DFT results

Crystal	Space group	System	Method	Remark	Result	experimental value
Zr4AgAu3Zn8	Imm2	-	r2SCAN	-	average distance from Ag to its 12 nearest neighbors 2.885 Å	-
GdAuCu4	F-43m	-	HSEsol	-	average DOS within approximately ±0.4 eV of the Fermi level 0.359 states/eV per atom; spin polarization near the Fermi level -12.42 %; maximum site-projected spin moment 7.105 μ_B	-
RbNiC2N2Br	I4/mmm	-	HSE06	-	calculated largest energy gap near the Fermi level 3.345 eV; calculated electronic gap between occupied and empty levels 3.345 eV; maximum site-projected spin moment 1.657 μ_B	-
Ca3N	P63/mcm	-	HSEsol	-	average DOS within approximately ±0.4 eV of the Fermi level 0.396 states/eV per atom	-
TiAl3N4	I4/mmm	(100) slab, 10.3 Å thick	PBEsol	-	average DOS within approximately ±0.2 eV of the Fermi level 0.325 states/eV per atom	-
Zr5NO2	C2/c	(100) slab, 10.1 Å thick	r2SCAN	-	WF 3.16 eV	-
Y8Si3Te4Se	R-3m	neutral carbon interstitial, 32-atom supercell	r2SCAN	-	largest atomic shift in the host crystal 0.288 Å	-
Ba6Mg2In	Fmmm	neutral Ba vacancy (next to 9 Ba, 2 In and 2 Mg), 27-atom cell	BEEF-vdW	-	average DOS within approximately ±0.4 eV of the Fermi level 1.173 states/eV per atom	-
YPdZnGe2	I-4m2	Al substituting for Ge, 1 in 10	HSE12s	-	average DOS within approximately ±0.4 eV of the Fermi level 0.192 states/eV per atom	-
HfZrCoAs	-	(100)-oriented film, approximately 10 Å thick, indexed in the ordered unit cell, with Bi on the outermost As sites	HSEsol	-	calculated band gap Eg 0.00 eV	-
Sr2Mg2ZnCu3Si4	Cm	-	HSE06	-	average DOS within approximately ±0.4 eV of the Fermi level 0.329 states/eV per atom; formation energy referenced to the P-3m1 phases of SrMgZn2Si2 and SrMgCu2Si2 5.690 meV per atom	-
Cr2TeO6	-	(001)-oriented film, thickness ≈ 9 Å	HSE12s	-	calculated band gap Eg 2.97 eV	-
Pt2CuZn	R-3m	(11-20) slab, 6.9 Å thick	HSE06	-	calculated band gap Eg 0.00 eV	-
L10 NiFe	P4/mmm	tungsten at the iron position, substitution level 1/16	PBEsol+DMFT	-	maximum long-time d-shell magnetic moment in the paramagnetic phase 2.292 μ_B; largest unscreened (instantaneous) d-shell local moment 2.617 μ_B	-
Hf3RhCu2Al3	P31m	gallium at the aluminum position, substitution level 1/9	v2-sregTM	-	average DOS within approximately ±0.4 eV of the Fermi level 0.637 states/eV per atom	-
Cr2FeGaN	P4/mmm	-	r2SCAN	-	unit-cell edge length a 3.960 Å	-
Sr4Hf2Ti2O11	Pm	-	SevenNet-0 (machine-learned potential)	-	formation energy referenced to the Pmm2 phases of Sr4Ti4O11 and Sr4Hf4O11 3.314 meV per atom	-
Ba6GaSb2	P-62m	-	PET-MAD-S 1.6 (machine-learned potential)	-	incompressibility 24 GPa	-
Ir4Co5	I4/mmm	-	PBEsol	-	average DOS within approximately ±0.4 eV of the Fermi level 1.392 states/eV per atom; spin polarization near the Fermi level -7.02 %; maximum site-projected spin moment 1.169 μ_B	-
V3Cu2	I4/mmm	(001) slab, 20.6 Å thick	r2SCAN	-	calculated band gap Eg 0.00 eV	-
HfTiInAl	I4/mmm	-	r2SCAN	-	average DOS within approximately ±0.4 eV of the Fermi level 0.669 states/eV per atom; G_VRH 63.19 GPa; VRH Young's modulus 159.4 GPa; formation energy referenced to the P4/mmm phases of Ti2InAl and Hf2InAl 2.996 meV per atom; Hill-averaged Poisson ratio 0.262; vL (polycrystal) 4.898 km/s	-
CoZnO2	Pc	-	PBEsol	-	unit-cell edge length a 3.157 Å; b lattice parameter 5.592 Å; c 6.051 Å	-
chalcopyrite CuGaSe2	-	-	PET-MAD-S 1.6+D3(BJ) (machine-learned potential)	-	mean atomic volume 21.5 Å³/atom	volume 21.76 Å³/atom (293 K, diffraction)
CsH4AlO2F4	C2/c	neutral H vacancy (site 2 of 2), 24-atom cell, from the pure elements	PBEsol	-	E_f 3.75 eV	-
Pt2AuGa2	P4/mbm	-	PBEsol	-	mean atomic volume 15.5 Å³/atom	-
MgGa6Al	P4/mmm	tin at the gallium position (next to 8 Ga and 4 Mg), 16.7% Sn doping	r2SCAN	-	average DOS within approximately ±0.4 eV of the Fermi level 0.369 states/eV per atom	-
La2NiAgZn	P21/m	-	PET-OMat-S (machine-learned potential)	-	ΔEf -0.35 eV atom⁻¹	-
Co4Al5Si	C2/m	-	PET-OMat-S (machine-learned potential)	-	mean atomic volume 13.3 Å³/atom	-
CrAl8	I4/mmm	neutral hydrogen interstitial, 27-atom supercell	WC	-	average DOS within approximately ±0.4 eV of the Fermi level 0.508 states/eV per atom; spin polarization near the Fermi level -2.50 %; net magnetic moment of the simulation cell (spin only) 7.669 μ_B; maximum site-projected spin moment 2.212 μ_B	-
Ga4Al3As6Sb	R3m	germanium at the gallium position (site 1 of 4), substitution level 1/12	r2SCAN	-	unit-cell edge length a 4.068 Å; c 69.76 Å; doped-site bond distance d_avg, averaged over the 4 nearest neighbours 2.546 Å; volume change per atom 0.608 %	-
Cs3MnO3	P1	Rb substituting for Cs (5-fold site), 1 in 12	optPBE-vdW	-	calculated largest energy gap near the Fermi level 1.042 eV; calculated electronic gap between occupied and empty levels 1.042 eV	-
Mg2InPN4	Pmn21	-	LDA	doubtful: it includes the strain energy of another functional's geometry	ΔEf -0.97 eV atom⁻¹	-